Simulation summary

FeO (iron oxide) in P42/mmc, lattice parameters set to CuO values; LDA+U; largest spin moment on one atom: 3.432 μB [lab value: FeO (Fm-3m): ordered moment 4.03 μB (for Fe, for the composition Fe₀.₉₉O, at 8 K, by neutron diffraction, on a powder)]
MgVCl6 (magnesium vanadium chloride) in R-3; hybrid DFT (HSE06); largest spin moment on one atom: 1.066 μB
NiAl2S4 in C2/m; DFT (LDA); largest spin moment on one atom: 1.071 μB
MgMoF6 (magnesium molybdenum fluoride) in R-3; hybrid DFT (HSE06); largest spin moment on one atom: 1.287 μB
Ba2CoGe (barium cobalt germanide) in Cm; BEEF-vdW (remark: doubtful); largest spin moment on one atom: 0.592 μB
Na2CrOCl5 in Cm; SCAN; largest spin moment on one atom: 1.227 μB
KRhF6 (potassium rhodium fluoride) in R-3, at p = 20 GPa; MS0; largest spin moment on one atom: 1.191 μB
Mg2Sc2MoWO8 in C2/m, +1.5% uniaxial strain along [010], other dimensions held; vdW-DF2 (remark: not the ground state; doubtful: the run may have ended in a false, metastable or unconverged electronic or spin state); largest spin moment on one atom: 0.000 μB
NiPSe3 in C2/m, (001) biaxial strain, ε = +2.4%; HSE12s (remark: not the ground state); largest spin moment on one atom: 1.650 μB
MnHfF6 (manganese hafnium fluoride) in R-3; PBEsol+SOC; largest spin moment on one atom: 4.580 μB; largest orbital moment on one atom, in size: 0.004 μB
Ba2CrSbSO5 in I4mm; LAK; largest spin moment on one atom: 2.841 μB
YCrF6 (yttrium chromium fluoride) in R-3; PBEsol+SOC; largest spin moment on one atom: 2.807 μB; largest orbital moment on one atom, in size: 0.040 μB
GdSiO in C2/m; TM; largest spin moment on one atom: 6.721 μB
CoC2N2S2 in C2/m; optB88-vdW+U; largest spin moment on one atom: 2.543 μB [lab value: ordered moment 3.018 μB (for Co, 1.5 K, powder neutron diffraction)]
NaRuF6 (sodium ruthenium fluoride) in R-3, (0001) biaxial strain, ε = +0.5%; hybrid DFT (HSE06) (remark: doubtful: it relaxed to a cell whose proportions differ from the given one's by over 8%); largest spin moment on one atom: 1.894 μB; energy relative to the unstrained cell: 0.014 meV/atom; mean in-plane stress, positive in tension: 0.041 GPa
Hf2VS3Se3 in P3m1; optB88-vdW; largest spin moment on one atom: 1.274 μB